formula & symmetry & experiment & theory & remark & result \\
\hline
Ge$_3$S$_5$Se & P3m1, no. 156 & - & PBE+D3(BJ) & - & elastic constant C44 10.94 GPa; Poisson's ratio (Hill average) 0.256 \\
chalcopyrite SnCdSb$_2$ & - & - & PBEsol & - & elastic constant C44 24.11 GPa; Poisson's ratio (Hill average) 0.314; longitudinal speed of sound in a polycrystal 3.422 km/s; transverse speed of sound in a polycrystal 1.781 km/s; elastic Debye temperature 182.6 K \\
LuMg$_3$ & Pm-3m, no. 221 & - & PBE+U & - & elastic constant C44 39.39 GPa; Poisson's ratio (Hill average) 0.330 \\
V6Cu2CO & P4/mmm & - & MACE-MPA-0 (machine-learned potential) & - & elastic constant C44 40.80 GPa; Poisson's ratio (Hill average) 0.302; longitudinal speed of sound in a polycrystal 5.645 km/s; transverse speed of sound in a polycrystal 3.008 km/s; elastic Debye temperature 424.0 K \\
Ni$_2$InBiO$_6$ & R3, no. 146 & - & PET-OMat-S (machine-learned potential) & - & elastic constant C44 67.00 GPa; Poisson's ratio (Hill average) 0.301; longitudinal speed of sound in a polycrystal 5.528 km/s; transverse speed of sound in a polycrystal 2.947 km/s; elastic Debye temperature 427.4 K \\
fcc Ir & Fm-3m, no. 225 & C44 = 256 GPa (single crystal, 300 K), Poisson's ratio = 0.26 (fcc, 293 K), longitudinal speed of sound = 5.32 km/s (polycrystal), transverse speed of sound = 3050 m/s (fcc), Debye temperature = 420 K (cubic) & PBEsol & - & elastic constant C44 284.9 GPa; Poisson's ratio (Hill average) 0.240; longitudinal speed of sound in a polycrystal 5.623 km/s; transverse speed of sound in a polycrystal 3.287 km/s; elastic Debye temperature 449.3 K \\
ordered In$_{0.5}$Ga$_{0.5}$Te & P-6m2, no. 187 & - & PBE+D3(BJ) & - & elastic constant C44 9.62 GPa; Poisson's ratio (Hill average) 0.248 \\
V$_3$AlO$_6$ & R3, no. 146 & - & SevenNet-0 (machine-learned potential) & - & elastic constant C44 39.69 GPa; Poisson's ratio (Hill average) 0.394; longitudinal speed of sound in a polycrystal 7.279 km/s; transverse speed of sound in a polycrystal 3.043 km/s; elastic Debye temperature 471.5 K \\
Re2MoO9 & P4/mmm & - & CHGNet 0.3.0 (machine-learned potential) & - & elastic constant C44 47.71 GPa; Poisson's ratio (Hill average) 0.290; longitudinal speed of sound in a polycrystal 7.265 km/s; transverse speed of sound in a polycrystal 3.950 km/s; elastic Debye temperature 546.4 K \\
TiO$_2$ & P3$_1$21, no. 152 & TiO2 (P42/mnm): Poisson's ratio = 0.28 (296 K, purity 99.6%, sample density 4.01 g/cm3); TiO2 (phase not stated): Debye temperature = 778 K (calorimetric); TiO2 (rutile, P42/mnm): longitudinal speed of sound = 9.15 km/s (polycrystal), transverse speed of sound = 5.04 km/s & rigid-ion Morse (force field) & - & elastic constant C44 11.75 GPa; Poisson's ratio (Hill average) 0.398; longitudinal speed of sound in a polycrystal 6.765 km/s; transverse speed of sound in a polycrystal 2.782 km/s; elastic Debye temperature 350.1 K \\
B2NP & P-6m2 & - & rVV10 & - & elastic constant C44 7.18 GPa; Poisson's ratio (Hill average) 0.305 \\
Al$_2$PBi & R3m, no. 160 & - & PET-OMat-S (machine-learned potential) & - & elastic constant C44 24.25 GPa \\
SnSSe & R3m, no. 160 & - & PBE+D3(BJ) & - & elastic constant C44 -3.60 GPa \\
TiSn$_2$Ba$_3$O$_9$ & P4/mmm, no. 123 & - & rigid-ion Morse (force field) & - & elastic constant C44 106.6 GPa; Poisson's ratio (Hill average) 0.254; longitudinal speed of sound in a polycrystal 6.393 km/s; transverse speed of sound in a polycrystal 3.671 km/s; elastic Debye temperature 508.0 K \\
Zr$_2$Ta$_3$C$_3$Si$_2$ & R3m, no. 160 & - & PET-OMAD-S (machine-learned potential) & - & elastic constant C44 45.49 GPa; Poisson's ratio (Hill average) 0.348; longitudinal speed of sound in a polycrystal 5.230 km/s; transverse speed of sound in a polycrystal 2.526 km/s; elastic Debye temperature 351.3 K \\
trigonal Ga₄TeSeS₂ & P3m1 & - & PET-OMAD-S+D3(BJ) (machine-learned potential) & - & elastic constant C44 18.53 GPa \\
NaTl-type CdLi & Fd-3m, no. 227 & - & rVV10 & - & elastic constant C44 29.52 GPa; Poisson's ratio (Hill average) 0.336 \\
InGaPSb & P3m1 & - & PET-OMAD-S (machine-learned potential) & - & elastic constant C44 19.63 GPa; Poisson's ratio (Hill average) 0.313; Vickers hardness (empirical estimate) 3.472 GPa; longitudinal speed of sound in a polycrystal 4.025 km/s; transverse speed of sound in a polycrystal 2.100 km/s; elastic Debye temperature 233.6 K \\
Fe7Mn & P-6m2 & - & MACE-MPA-0 (machine-learned potential) & - & elastic constant C44 71.65 GPa; Poisson's ratio (Hill average) 0.313; longitudinal speed of sound in a polycrystal 6.136 km/s; transverse speed of sound in a polycrystal 3.202 km/s; elastic Debye temperature 492.3 K \\
Pd & Fm-3m, no. 225 & C44 = 70.8 GPa (fcc, single crystal), Poisson's ratio = 0.39 (polycrystal, 295 K), longitudinal speed of sound = 4.57 km/s (ultrasonic), transverse speed of sound = 1932 m/s, or 1.932 km/s (polycrystal, 293 K), Debye temperature = 283 K (calorimetric, low-temperature specific heat) & r2SCAN & - & elastic constant C44 61.15 GPa; Poisson's ratio (Hill average) 0.397; longitudinal speed of sound in a polycrystal 4.520 km/s; transverse speed of sound in a polycrystal 1.870 km/s; elastic Debye temperature 255.5 K \\
CuPt-ordered In$_{0.5}$Ga$_{0.5}$As & - & - & PBEsol & - & elastic constant C44 28.97 GPa \\
Bi$_4$As & I4/mmm, no. 139 & - & MACE-MPA-0 (machine-learned potential) & doubtful: it relaxed to a cell whose proportions differ from the given one's by over 8% & elastic constant C44 15.86 GPa \\
GaIn$_5$Sb$_6$ & P-4m2, no. 115 & - & PET-MAD-S 1.6+D3(BJ) (machine-learned potential) & - & elastic constant C44 30.63 GPa; Poisson's ratio (Hill average) 0.285; Vickers hardness (empirical estimate) 3.432 GPa; longitudinal speed of sound in a polycrystal 3.644 km/s; transverse speed of sound in a polycrystal 1.998 km/s; elastic Debye temperature 205.9 K \\
wurtzite InN & P63mc & Vickers hardness = 11.2 GPa, Debye temperature = 660 K (calorimetric, fit over narrow temperature range, heat capacity Debye fit); InN (P63mc): C44 = 55 GPa (film, grazing-incidence inelastic x-ray scattering) & rev-vdW-DF2 & - & elastic constant C44 45.27 GPa; Poisson's ratio (Hill average) 0.321; Vickers hardness (empirical estimate) 7.772 GPa; longitudinal speed of sound in a polycrystal 5.375 km/s; transverse speed of sound in a polycrystal 2.760 km/s; elastic Debye temperature 366.5 K \\